Computed values

We ran PBE on SnSiO4 (I41md) (on the lattice of GeSiO4) and found that its theoretical energy gap is 4.17 eV.
Experimentally, KF (Fm-3m) has a band gap of 10.7 eV (rocksalt). When B1 potassium fluoride is calculated with PBEsol, the theoretical minimum vertical band gap is 6.153 eV.
We ran PBE on Ga2MgP2 (R-3m, #166) (lattice parameters set to MgGa2As2 values) and found that its frequency of the lowest Γ-point optical mode (negative values denote imaginary frequencies) is 78.45 cm⁻¹.
We ran WC on a sheet of ZrPtSe2Te2 (+1.5% biaxial strain in its plane) and found that its theoretical minimum vertical band gap is 0.679 eV.
In the lab, Mo3Ge (Pm-3n) shows a Debye temperature of 510 K (polycrystal, calorimetric, low-temperature specific heat). We ran r2SCAN on A15 Mo3Ge and found that its Poisson's ratio (Voigt–Reuss–Hill average) is 0.282, its polycrystalline P-wave velocity is 6.524 km/s, its v_t (polycrystal) is 3.595 km/s and its Θ_D (elastic) is 483.7 K.
When MoWS3Se (P3m1, #156) is calculated with LAK, the hole effective mass (harmonic mean over directions) is 0.718 mₑ.
We ran r²SCAN+rVV10 on hexagonal perovskite cesium magnesium chloride (under uniaxial strain of +1.5% in the [0001] direction, other dimensions fixed) and found that its hole effective mass (harmonic mean over directions) is 1.890 mₑ, its E_strain is 0.936 meV atom⁻¹ and its uniaxial stress (tension positive) is 0.931 GPa.
We ran PBEsol on Al3P2As (P3m1, #156) and found that its static dielectric constant is 10.9.
When rhombohedral KNbO3 (R3m) (-1% uniaxial strain along [0001]) is calculated with HSE06@PBE, the theoretical minimum vertical band gap is 5.078 eV.
When CdSnO3 (cadmium metastannate) (C2/m, #12) (uniaxial strain ε = -2.4% along [010]) is calculated with MACE-MPA-0 (machine-learned potential), the average volume per atom is 13.9 Å3/atom.
We ran PBE+rVV10L on AuBiCl4 (C2/m) (remark: doubtful) and found that its hole effective mass (harmonic mean over directions) is 1.749 mₑ.
When Al3In3N4As2 (P3m1, #156) (-1.5% biaxial strain parallel to (0001)) is calculated with r2SCAN, the lattice parameter a is 3.567 angstrom, the lattice constant c is 17.91 angstrom, the calculated density is 5.311 g cm⁻³, the mean NN distance is 2.104 angstrom, the distance from arsenic to the closest atom in its first coordination shell is 2.326 angstrom and the maximum first-shell bond length around arsenic is 2.632 angstrom.
We ran PBE on Rh3Cu (Pmmm) and found that its average volume per atom is 13.6 Å3/atom.
When In0.75Al0.25P (alloy, P63mc) is measured, the band gap is 2.05 eV (nanostructure, 300 K, cathodoluminescence). When ordered In0.75Al0.25P (Pm, #6) is calculated with LAK, the theoretical energy gap is 1.92 eV.
We ran SCAN on Mg2SrSb2 (P-3m1, #164) and found that its electron effective mass m* is 0.31 mₑ.
As measured, ZnS (P63mc) has an electron mass of 0.28 m_e (experimental value quoted from Madelung's 1992 compilation). When wurtzite zinc sulfide (P63mc, #186) is calculated with PBE, the electron effective mass m* is 0.18 mₑ.
We ran HSE06+D3(BJ)-ATM on Sr2TiSnO6 (P4/mmm) (at 2 GPa) and found that its theoretical energy gap is 3.48 eV.
When VTaNbC3 (P3m1) is calculated with LDA (VWN), the density of states at the Fermi energy is 0.401 states/eV per atom.
We ran revPBE on ScInCu2O4 (P2/m, #10) (remark: doubtful: it includes the strain energy of another functional's geometry) and found that its formation energy is -1.61 eV/atom.
We ran GW (G0W0@LDA) on cubic perovskite HgCsF3 and found that its theoretical minimum vertical band gap is 5.029 eV.
When Co2Zr (Fd-3m) is measured, the volume is 13.89 Å³/atom (diffraction). When Co2Zr (Fd-3m, #227) is calculated with EAM (force field), the average volume per atom is 13.9 Å3/atom.
When Ag7InO4 (C2/m, #12) (+2.25% biaxial strain parallel to (001)) is calculated with PBEsol, the maximum first-shell bond length around oxygen is 2.285 angstrom and the out-of-plane strain normal to (001) is -4.006 %.
When ordered Sc0.75In0.25N (Cmmm, #65) (-2.4% biaxial strain parallel to (001)) is calculated with PBEsol, the electron effective mass m* is 0.27 mₑ.
When BaSrHf2O6 (P4/mmm) is calculated with HSE06, the theoretical minimum vertical band gap is 5.503 eV.
We ran PBEsol on TaWO4 (I-4m2, #119) (12 GPa, relaxed from the F222 structure) and found that its average DOS within approximately ±0.2 eV of the Fermi level is 0.206 states/eV per atom and its relative enthalpy ΔH vs. the I-4m2 polymorph is 0.000 meV atom⁻¹.
We ran PBEsol on HfZn2GeO6 (R3, #146) (at 4 gigapascals) and found that its average volume per atom is 10.3 Å3/atom.
When Ir8Nb3Ti (P-4m2, #115) is calculated with PBE, the average volume per atom is 16.2 Å3/atom.
In experiments on SiC (P63mc), the electron mass is 0.36 m_e (4H, conductivity). When 4H-silicon carbide (P63mc, #186) is calculated with LDA, the electron effective mass m* is 0.36 mₑ.
When CuCo (P4/nmm, #129) is calculated with EAM (force field), the second-order elastic constant C44 is 85.72 GPa, the Poisson's ratio (Voigt–Reuss–Hill average) is 0.316, the polycrystalline P-wave velocity is 4.897 km/s, the v_t (polycrystal) is 2.541 km/s and the Θ_D (elastic) is 374.9 K.
When WTiZrN3 (P3m1, #156) is calculated with MACE-MPA-0 (machine-learned potential), the formation energy is -1.16 eV/atom.
When Fe3Y (R-3m, #166) (under biaxial strain of +1.6% in the (0001) plane, other dimensions fixed) is calculated with PBE, the theoretical energy gap is 0.00 eV.
When Pd3Sn2Sb2 (Cm) is calculated with PBEsol, the calculated density is 9.224 g cm⁻³, the mean NN distance is 2.694 angstrom, the lattice parameter a is 12.66 angstrom, the b lattice parameter is 4.243 angstrom, the lattice constant c is 5.540 angstrom and the β (conventional cell) is 104.4 deg.